HfGeS₄ (No. 88) was studied in SevenNet-l3i5 (machine-learned potential), where its B0 equals 94 GPa.
As measured, unstrained LiF (Fm-3m) has a highest zone-centre phonon of 305.2 cm⁻¹. Within DFT-PBEsol, LiF (Fm-3m) (-0.8% biaxial strain in the (110) plane) (remark: without LO-TO splitting) is found to have a highest optical phonon frequency at Γ of 338 1/cm.
Ga₅AlPBi₅ (No. 156) was studied in HISS+SOC, where its calculated bandgap energy equals 0.00 eV.
Within PET-MAD-S 1.6 (machine-learned potential), Al₂In₃As₄Sb (No. 160) is found to have a Hill shear modulus of 27.78 GPa, an E_Hill of 71.86 GPa, a second-order elastic constant C11 of 97.23 GPa, a second-order elastic constant C12 of 39.73 GPa, a second-order elastic constant C13 of 33.32 GPa and a second-order elastic constant C33 of 115.1 GPa.